RPBE predicts that N6Nb2V3Zr (P3m1, #156) has a cell volume per atom of 10.2 Å^3/atom.
LDA gives cubic Br3CsPb a cell volume per atom of 38.5 Å^3/atom. As measured, Br3CsPb (Pm-3m) has a volume of 40.45 Å³/atom (diffraction).
MACE-MPA-0+D3(BJ) (machine-learned potential) predicts that O6PbSr2Zr (Amm2, #38) has a cell volume per atom of 15.1 Å^3/atom.
rigid-ion Morse (force field) gives CaO6SrTi2 (Pmm2, #25) (-1.5% (001) biaxial strain) (remark: doubtful: it relaxed to a cell whose proportions differ from the given one's by over 8%) a cell volume per atom of 11.6 Å^3/atom.
LDA predicts that BiSbSeTe2 (R3m, #160) (uniaxial strain ε = +1.2% along [0001]) has a cell volume per atom of 30.5 Å^3/atom.
rev-vdW-DF2 predicts that beta-INZr has a cell volume per atom of 21.3 Å^3/atom.
GGA-PBE gives Al4NP3 (P-43m, #215) a cell volume per atom of 17.7 Å^3/atom.
PW91 gives As2In3N (Imm2, #44) a cell volume per atom of 24.1 Å^3/atom.